## Ba2 Sc1 Sr1 (P4mm)
PET-MAD-S 1.6 (machine-learned potential) results
second-order elastic constant C44: 11.91 GPa
Hill-averaged Poisson ratio: 0.228
longitudinal sound velocity v_l (polycrystalline): 2.685 km/s
polycrystalline transverse sound velocity: 1.594 km/s
Debye characteristic temperature from elastic data: 144.8 K

## Mg1 O6 Ta2 (C2/m)
DFT (PBEsol) results
remark: doubtful
m_e*: 1.49 mₑ

## Cs2CoF6 (Fm-3m)
PET-OMat-S (machine-learned potential) results
mean atomic volume: 21 Å³/atom
experiment: volume = 19.68 Å³/atom (diffraction)

## Ag1 Cl6 Ta1 (R3̄), at 1 GPa
PET-OMAD-S (machine-learned potential) results
lowest optical phonon frequency at Γ (imaginary shown as negative): 52.50 cm-1

## Au2 Ti1 (I4/mmm), +2.4% biaxial strain in the (100) plane, other dimensions held
AM05 results
density of states within about 0.2 eV of the Fermi energy: 0.715 states/eV per atom
mean Fermi velocity ⟨v_F⟩: 2.047 10⁵ m/s
near-E_F spin polarization: 28.22 %
maximum site-projected spin moment: 0.286 Bohr magnetons

## Cs2 Se4 Tl1 V1 (I4̄2m)
MACE-MPA-0 (machine-learned potential) results
formation energy from the elements: -0.9 eV per atom

## orthorhombic InS (Pnnm)
DFT-LDA results
mean atomic volume: 22 Å³/atom
experiment: volume = 23.29 Å³/atom (diffraction)

## Mo1 Nb2 Zn1 (P4/mmm)
r²SCAN-L results
remark: doubtful
mean Fermi velocity ⟨v_F⟩: 3.857 10⁵ m/s

## Bi1 Hg1 Rb2 (Cmcm)
hybrid DFT (HSE06) results
density of states within about 0.2 eV of the Fermi energy: 0.491 states/eV per atom

## Ca2 P1 Si1 Sn2 (P4mm)
hybrid DFT (HSE06) results
remark: doubtful: it includes the strain energy of another functional's geometry
formation energy from the elements: -0.4 eV per atom

## B1 Cr1 V1 (Ima2)
DFT (r2SCAN) results
density of states within about 0.4 eV of the Fermi energy: 0.608 states/eV per atom
max. Γ phonon freq. (computed cell): 666.4 cm-1

## TiPt2 (Cmcm)
OFR2 results
remark: doubtful: it includes the strain energy of another functional's geometry
formation energy from the elements: -0.9 eV per atom